According to DFT-PBE, La2Fe3Ge5 in Ibam has a largest spin moment on one atom of 2.080 μB.
At the DFT-PBEsol level, TiHf2NbO8 in Cmmm shows a largest spin moment on one atom of 0.441 μB.
When CoAl2O4 (Fd-3m) is measured, the ordered moment is 2.4 μB (spinel, powder, for Co, 1.6 K, zero-field 59Co NMR with measured hyperfine coupling). At the DFT-PBEsol level, CoAl2O4 spinel (remark: not the ground state) shows a largest spin moment on one atom of 2.529 μB.
At the hybrid DFT (HSE06) level, Cr2TiS4 in C2/m (uniaxially strained by +1% along [001]) shows a largest spin moment on one atom of 2.785 μB.